First-principles data

compound; symmetry; case; theory; V/N [Å³/atom]; experiment
C18H12CuS12; P-1; biaxial ε∥ = +1.5%, (010) plane; r²SCAN+rVV10; 13; unstrained C18H12CuS12 (P-1): volume 12.90 Å³/atom (293 K, diffraction)